DFT results

We ran TM on Cd2SiGeN4 in I-4 (3 + 3 superlattice) and found that its electron effective mass m* is 0.21 m_0.
We ran MACE-MPA-0 (machine-learned potential) on Ga2PSb in C2/m and found that its ΔE$_f$ is 0.0 eV per atom.
We ran DFT (LDA) on an atomically thin sheet of PbAt$_2$ (double layer, interlayer rotation 180°, At at the Pb top site) and found that its theoretical E$_g$^dir is 1.792 eV.
We ran revTPSS on Nb$_3$Zn in Pm$\bar{3}$n and found that its density of electronic states g(E) within roughly 0.4 eV on either side of the Fermi level is 1.282 states/eV per atom.
When Ba$_2$Ag$_2$In in Immm is calculated with PET-MAD-S 1.6 (machine-learned potential), the bulk modulus B is 31 GPa.
We ran DFT-r2SCAN on Hf$_2$Fe$_2$Ir$_2$AlGa in P$\bar{4}$m2 (superlattice, 2/2 stacking) and found that its ΔE$_f$ is -0.7 eV per atom.
We ran DFT-r2SCAN on YNiPtB$_2$C in Cmmm (superlattice, 2/2 stacking) and found that its average distance between Ni and its 4 nearest neighbours is 2.117 Å.
When Ti$_2$Ru$_3$Bi$_2$ in R3m is calculated with MACE-MPA-0 (machine-learned potential), the cell volume per atom is 18 Å³ per atom.
We ran DFT-r2SCAN on fluorite-type PtIn$_2$ and found that its cell volume per atom is 22 Å³ per atom. When it is measured, the volume is 21.37 Å³/atom (diffraction).
We ran DFT-r2SCAN on Ca$_2$LiCdGa$_6$ in P$\bar{4}$m2 (superlattice, 2/2 stacking) and found that its ΔE$_f$ is -0.4 eV per atom.
When CaCdP in C2/m is calculated with optB88-vdW (remark: doubtful: it includes the strain energy of another functional's geometry), the ΔE$_f$ is -0.8 eV per atom.
When LiCoIrSi in P3m1 (superlattice, 3/3 stacking) is calculated with DFT-r2SCAN, the density of electronic states g(E) within roughly 0.4 eV on either side of the Fermi level is 0.404 states/eV per atom, the Hill-averaged shear modulus G$_H$ is 129.8 GPa, the Young's modulus E in the Hill approximation is 324.9 GPa, the Poisson's ratio ν$_H$ in the Hill approximation is 0.251, the polycrystalline P-wave velocity is 6.034 km/s and the polycrystalline transverse sound velocity is 3.478 km/s.
When ZrTiMn$_2$Co$_2$Ga$_2$ in P$\bar{4}$m2 (superlattice, 2/2 stacking) is calculated with DFT-r2SCAN (remark: doubtful), the magnetic moment per atom is 1.1 μB per atom.
We ran DFT-r2SCAN on Ca$_3$Zn in P4/mmm and found that its density of electronic states g(E) within roughly 0.4 eV on either side of the Fermi level is 0.853 states/eV per atom.
When Zr2CuAsP in P3m1 (4 + 4 superlattice) is calculated with DFT-HSE06, the cell volume per atom is 17 Å³ per atom.
When Zn$_2$SnGeAs$_4$ in Pc (superlattice, 2/2 stacking) is calculated with DFT-HSE06 (remark: doubtful: a label or description may not fit the structure that was computed), the cell volume per atom is 24 Å³ per atom.
We ran DFT-r2SCAN on Rb2Al2AsP in P2/m (1 + 1 superlattice) and found that its cell volume per atom is 27 Å³ per atom.
When Sc$_2$HfTl in P4/mmm is calculated with v2-sregTM, the density of electronic states g(E) within roughly 0.4 eV on either side of the Fermi level is 1.014 states/eV per atom.
When Ba$_2$LiCuAs$_2$ in C2/m (superlattice, 1/1 stacking) is calculated with PET-MAD-S 1.6 (machine-learned potential), the Hill-averaged shear modulus G$_H$ is 18.16 GPa, the Young's modulus E in the Hill approximation is 46.47 GPa, the largest normal-mode wavenumber at the simulation cell's Brillouin-zone center is 548.7 cm^-1, the Poisson's ratio ν$_H$ in the Hill approximation is 0.280, the polycrystalline P-wave velocity is 3.617 km/s and the polycrystalline transverse sound velocity is 2.000 km/s.
When LaPd2SbP in P4/nmm is calculated with OFR2, the theoretical electronic band gap is 0.0 eV.
We ran DFT-PBEsol on ZnCdAs$_4$ in P222$_1$ (superlattice, 2/2 stacking) and found that its bulk modulus B is 50 GPa.
We ran PET-MAD-S 1.6 (machine-learned potential) on FrKAu2Te2 in P-3m1 and found that its cell volume per atom is 34 Å³ per atom.
When L21 TaNi$_2$Al is calculated with DFT-r2SCAN, the Poisson's ratio ν$_H$ in the Hill approximation is 0.360, the polycrystalline P-wave velocity is 5.358 km/s, the polycrystalline transverse sound velocity is 2.502 km/s and the elastic Debye temperature θ$_D$ is 356.1 K. In experiments on it, the Debye temperature is 299 K (calorimetric, low-temperature specific heat).
When NaCuMnTe$_2$ in P3m1 is calculated with DFT-PBEsol, the cell volume per atom is 25 Å³ per atom.